Calculated properties

## β-W, +2% uniaxial strain along [111]
GGA-PBEsol results
calculated E_gap: 0.00 eV
expt.: unstrained W (β, Pm-3n): band gap = 0 eV (a metal, no gap)

## RuGa2 (Fddd, No. 70), +1% biaxial strain in the (001) plane, other dimensions held
GW (G₀W₀@r2SCAN) results
calculated E_gap: 0.93 eV
expt.: unstrained RuGa2 (Fddd): band gap = 0.36 eV (polycrystal, 95% dense, Arrhenius fit of resistivity above 500 K)

## MnPt2Ni4 (C2/m, No. 12)
HSE results
calculated E_gap: 0.00 eV

## NbSnS3Se (P3m1)
r2SCAN+rVV10 results
calculated E_gap: 0.00 eV

## PbCdF4 (P4/mmm, No. 123), at 15 GPa
HSE results
calculated E_gap: 4.56 eV

## TaNbSe8 (P422)
HSE results
calculated E_gap: 0.00 eV

## SrTi3O7 (P21/m, No. 11), +1% uniaxial strain along [100]
r2SCANh results
calculated E_gap: 3.72 eV

## In3GeN (Pm-3m, No. 221), at 12 GPa
r2SCAN+SOC results
calculated E_gap: 0.00 eV

## ilmenite MgTiO3, -4.5% uniaxial strain along [0001]
PBEsol+DMFT results
calculated E_gap: 4.74 eV
expt.: unstrained MgTiO3 (R-3): band gap = 3.7 eV (298 K)

## Ni2GeSi (P21, No. 4)
r²SCAN results
calculated E_gap: 0.00 eV

## ZnIr2Ge (Fm-3m, No. 225)
HSE12s results
calculated E_gap: 0.00 eV

## NaLiMgZrSe4 (P2/m), -1.5% uniaxial strain along [100], other dimensions held
GGA-PBEsol results
calculated E_gap: 0.39 eV

## AgCd2GaSe4 (Cm), +2% biaxial strain in the (010) plane, other dimensions held
HSE results
calculated E_gap: 0.58 eV
expt.: unstrained AgCd2GaSe4 (Pmn21): band gap = 1.7 eV (293 K, optical absorption edge)

## Ga2TeS (P-3m1), P-3m1 order with 0% unlike pairs
HSE06+D3 results
calculated E_gap: 1.52 eV

## Al3B3Sb4As2 (P3m1, No. 156)
HSE results
calculated E_gap: 0.00 eV

## Ga3Al2P2Sb3 (I-4m2, No. 119), +3% shear strain between [110] and [001]
HSE results
calculated E_gap: 0.91 eV

## CsRbLi2Cd2Te4 (C222, No. 21)
MN12-SX results
calculated E_gap: 2.34 eV

## In2Ti2O7 (C2/m, No. 12), -2% biaxial strain in the (001) plane
HSE results
calculated E_gap: 4.89 eV

## Mg6S3SeTe2 (Cm)
PBE0 results
calculated E_gap: 3.33 eV

## RbAgBr3 (I4/m, No. 87)
HSE results
calculated E_gap: 0.00 eV

## In2Ga2PAs3 (F-43m, No. 216)
SCAN0 results
calculated E_gap: 1.68 eV

## K2Al3 (I4/mmm, No. 139)
HISS+SOC results
calculated E_gap: 0.62 eV

## K2PuCl6 (C2/m, No. 12)
HSE results
calculated E_gap: 3.04 eV

## hexagonal perovskite BaNiO3, -2% biaxial strain in the (11-20) plane
r²SCAN results
calculated E_gap: 1.58 eV

## Zr4MoGa3 (I4/mcm), at 8 GPa
GGA-PBEsol results
calculated E_gap: 0.00 eV

## CeIrGe3 (I4mm, No. 107)
HSE results
calculated E_gap: 0.00 eV
expt.: band gap = 0 eV (BaNiSn3 type, a metal, no gap)

## NbSn2SSe5 (P3m1, No. 156), at 6 GPa
rev-vdW-DF2 results
calculated E_gap: 0.00 eV

## BaNbSbO6 (P312, No. 149)
r²SCAN results
calculated E_gap: 3.01 eV

## Cu3AuS2 (R32), +3% uniaxial strain along [0001]
GW (G₀W₀@r2SCAN) results
remark: doubtful: the step to a band edge, which was taken from another method's bands, may not hold here
calculated E_gap: 1.56 eV

## C14H4S12 (P-1, No. 2), -3% biaxial strain in the (001) plane, other dimensions held
DFT-LDA results
calculated E_gap: 0.79 eV

## Ba3ZnSe4 (R-3c, No. 167), +1.6% uniaxial strain along [0001]
vdW-DF2 results
calculated E_gap: 2.18 eV

## C6H10Se6 (C2), at 6 GPa
HSE06+D3(BJ) results
calculated E_gap: 1.44 eV